PBEsol run on Pd₂Ag₃Rh (P4/mmm) finished: magnetic moment = 0.12 μB per atom
MS-PBEl run on SnZnTl₂Se₄ (I4̄2m) finished: m_e* = 0.38 m0
HSE06 run on Cu₃Co₄ (I4/mmm), uniaxial strain ∥ [100]: -3%, transverse dimensions constant finished: calculated electronic band gap = 0.00 eV
HISS run on Al₇NiRh₂Ru₄ (C2/m), at p = 9 GPa finished: density of states within about 0.4 eV of the Fermi energy = 0.177 states/eV per atom
PBEsol run on Cs2AuSb (Cmcm) (remark: without LO-TO splitting) finished: top zone-centre optical mode = 176 cm-1
r2SCAN-L run on PdPtGe₂Si₂ (R3̄m) finished: calculated electronic band gap = 0.00 eV
PBEsol run on AuMn₃Nb₂ (P6₃/mmc) finished: K_0 = 248 GPa
r2SCAN run on NaLaHf2O6 (P4/mmm) finished: mass density = 7.553 g/cm³, average nearest-neighbor distance ⟨d_NN⟩ = 2.192 Å, unit-cell parameter a = 4.052 Å, c = 8.233 Å, average distance from the Hf site to its 6 nearest neighbors = 2.049 Å
PBEsol run on Ba₄Ge₃O₁₀ (I4/mmm) finished: cell volume per atom = 13.0 Å³/atom
HSE06 run on Bi₂MnPb₃O₉ (P3̄m1), lattice fixed to that of Ba₃MnBi₂O₉ finished: calculated electronic band gap = 0.00 eV
HSE12 run on B2 PtTi (Pm3̄m) finished: cell volume per atom = 15.7 Å³/atom [measured: volume = 16.26 Å³/atom (diffraction)]
PBEsol run on NiCoGeSi (Pm), under biaxial strain of -1% in the (001) plane finished: cell volume per atom = 12.1 Å³/atom
r2SCAN run on Sc5AsS4 (Immm) finished: density of states within about 0.2 eV of the Fermi energy = 0.460 states/eV per atom, G_Hill = 60.04 GPa, isotropic Young's modulus in the Voigt–Reuss–Hill (VRH) scheme = 150.6 GPa, Voigt-Reuss-Hill Poisson ratio ν_VRH = 0.254, longitudinal sound velocity v_l (polycrystalline) = 6.841 km s⁻¹, transverse sound velocity v_t of the polycrystalline aggregate = 3.927 km s⁻¹
HSE06 run on Cd₂Au₂La (I4/mmm) finished: density of states within about 0.2 eV of the Fermi energy = 0.455 states/eV per atom, G_Hill = 25.61 GPa, isotropic Young's modulus in the Voigt–Reuss–Hill (VRH) scheme = 69.22 GPa, elastic stiffness constant C11 = 97.44 GPa, elastic stiffness constant C12 = 70.70 GPa, elastic stiffness constant C13 = 58.75 GPa
rev-vdW-DF2 run on VMoHfS₆ (P312) finished: magnetic moment = 0.05 μB per atom
HSE06 run on Ni₂La₃S₆ (I4/mmm) finished: cell volume per atom = 22.0 Å³/atom
WC run on CsGeTaS₅ (P1̄) finished: calculated minimum vertical band gap = 1.069 eV
optB86b-vdW run on Mg₄Se₂I₃Br (Cm) (remark: doubtful) finished: m_e* = 0.39 m0
OFR2 run on Ga₄Co₂Fe (I4/mmm), under biaxial strain of +2.4% in the (001) plane (remark: doubtful) finished: calculated electronic band gap = 0.00 eV
HSE06 run on Nb₃TaP₈ (P1), under biaxial strain of +1.2% in the (001) plane finished: calculated electronic band gap = 0.00 eV
MS0 run on InMo₆Si (P4/mmm) finished: calculated electronic band gap = 0.00 eV
LAK run on InGa3PBi3 (Pmm2) finished: density of states within about 0.2 eV of the Fermi energy = 0.084 states/eV per atom
PBEsol run on wurtzite LiBr finished: direction-averaged hole mass m_h (harmonic mean) = 1.048 m0
r2SCAN run on AlMn₂B₂ MAB phase (Cmmm), uniaxial strain ∥ [001]: +2%, transverse dimensions constant finished: density of states within about 0.2 eV of the Fermi energy = 0.362 states/eV per atom, spin polarization near E_F = 78.31 %, largest local spin magnetic moment μ_spin = 0.554 μB, strain energy = 5.525 meV/atom, uniaxial normal stress (compression negative) = 9.247 GPa [measured: unstrained AlMn2B2 (Cmmm): ordered moment = 0.71 μB (for Mn, at 1.6 K, by neutron diffraction)]
PET-OMAD-S (machine-learned potential) run on IrGe (P6₃mc) finished: energy relative to the Pnma phase = 655.3 meV/atom
r2SCAN run on YFeGa (P4/nmm) finished: cell volume per atom = 18.9 Å³/atom
WC run on LiNO₃ (R3̄c), under uniaxial strain of +1.5% in the [11̄00] direction (remark: doubtful) finished: direction-averaged hole mass m_h (harmonic mean) = 3.521 m0
DD-r2SCANH run on C14H14N4O4 (P-1) finished: calculated electronic band gap = 4.86 eV
HSE06 run on Co₄TaGe₅ (P4/mmm) finished: formation enthalpy = 0.09 eV atom⁻¹
PBEsol run on monoclinic TaInO₄, under uniaxial strain of -3% in the [100] direction finished: calculated minimum vertical band gap = 3.843 eV
PBEsol run on SnCe (Pm3̄m) finished: mass density = 7.880 g/cm³, average nearest-neighbor distance ⟨d_NN⟩ = 3.284 Å, unit-cell parameter a = 3.792 Å, closest interatomic contact involving tin = 3.284 Å
HSE06 run on RbDySe₂ (R3̄m) finished: magnetic moment = 1.25 μB per atom